Calculated properties

V6AlZn (Pm-3) was studied in PBEsol (remark: without LO-TO splitting), where its highest optical phonon frequency at Γ equals 367 cm⁻¹. Within HSE06, Ir5Ni (P4/mmm) (+2% biaxial strain in the (110) plane) (remark: without LO-TO splitting) is found to have a highest optical phonon frequency at Γ of 246 cm⁻¹. Within PBEsol, hexagonal diamond silicon (-0.5% uniaxial strain along [0001]) (remark: without LO-TO splitting) is found to have a highest optical phonon frequency at Γ of 506 cm⁻¹. As measured, unstrained Si (4-layer polytype, P63/mmc) has a highest zone-centre phonon of 516 cm⁻¹ (powder, Raman at room temperature). AsGa2InP2 (I-4m2) was studied in PET-MAD-S 1.6 (machine-learned potential) (remark: without LO-TO splitting), where its highest optical phonon frequency at Γ equals 343 cm⁻¹. Within r²SCAN, half-Heusler LuNiSb (F-43m) (at 4 GPa) (remark: without LO-TO splitting) is found to have a highest optical phonon frequency at Γ of 203 cm⁻¹. Within optB88-vdW, RuB (P-6m2) (+3.6% biaxial strain in the (11-20) plane) (remark: without LO-TO splitting) is found to have a highest optical phonon frequency at Γ of 471 cm⁻¹. Within MACE-MPA-0 (machine-learned potential), HfPtZn2 (Fm-3m) (remark: without LO-TO splitting) is found to have a highest optical phonon frequency at Γ of 183 cm⁻¹. AlAsGa3N3 (Cm) was studied in PBEsol (remark: without LO-TO splitting), where its highest optical phonon frequency at Γ equals 620 cm⁻¹.